Calculated properties

Compound & Symmetry & Case & Theory & Result & observed \\
\hline
TiNb$_3$S$_6$ & P6$_3$22, no. 182 & - & r²SCAN & T$_{vis}$ (daylight, 10 nm thick film) 31 %; localized surface plasmon resonance quality factor −ε$_1$/ε$_2$ at 633 nm 0.00; optical reflectance for 633 nm light 45 %; absolute reflectance anisotropy between polarizations at 633 nm 6 points; mean interband contribution to Im ε between 800 and 2500 nm 6.3; average C$_{abs}$/V of a small sphere in water (λ = 700–1350 nm) 2.28 μm² per μm³ & - \\
CdGa$_4$P$_4$S & R3m, no. 160 & - & HSE06+D3 & enthalpy of formation -0.53 eV atom⁻¹ & - \\
Co$_4$Ni$_3$(12-30) surface & P6$_3$/m, no. 176 & - & r2SCAN+rVV10 & work function Φ 4.86 eV & - \\
Cd$_3$Se$_2$S & Cc, no. 9 & - & r²SCAN & maximum electromechanical coupling coefficient k_t² 0.8 %; maximum longitudinal piezoelectric coefficient d$_{33}$ 5.2 pC/N; largest e$_{33}$ over all crystal orientations 0.24 C/m²; maximum effective transverse piezoelectric coefficient e$_{31}$,f 0.23 C/m²; piezoelectric voltage coefficient g$_{33}$ along the direction of its maximum 58.7 mV m/N; largest ratio of the squared effective piezoelectric coefficient e$_{31}$,f to the absolute permittivity 0.6 GPa & - \\
Mn$_2$Co$_3$Ga & Cmmm, no. 65 & - & r²SCAN & mass density 8.36 g cm⁻³; decomposition energy (negative if stable) 45 meV/atom; cohesion energy 4.08 eV atom⁻¹; density of states at the Fermi energy 0.43 per eV per atom & - \\
Cs$_2$Rb$_4$O & I4/mmm, no. 139 & - & r²SCAN & bulk elastic modulus 3 GPa & - \\
CaAs$_2$O$_6$ & P-31m, no. 162 & - & a model fitted to full electron-phonon transport (PBEsol, on bands fitted to HSE06's) & highest direction-averaged electron power factor (PF), modelled by a fit to full matrix elements 3.0 μW/(cm K²) & - \\
BaYAgSe$_3$ & Cmcm, no. 63 & - & r2SCAN+rVV10 & atomic volume 26.7 Å³ per atom & volume 26.36 Å³/atom (diffraction) \\
Mg4ZnSe5 & Cmc21 & (010) surface & r²SCAN & specific surface energy 0.44 J/m2 & - \\
BaLaCuO$_2$(BO$_3$) & P4bm, no. 100 & - & r²SCAN & enthalpy of formation -2.73 eV atom⁻¹ & - \\
KNO3 phase IV & Pnma & - & G₀W₀@r2SCAN & calculated minimum direct G0W0 band gap without excitonic effects 7.62 eV & - \\
Tm$_4$Ir$_7$Ge$_6$ & Im-3m, no. 229 & - & r²SCAN & bulk resistivity at room temperature 39.4 μΩ-cm & - \\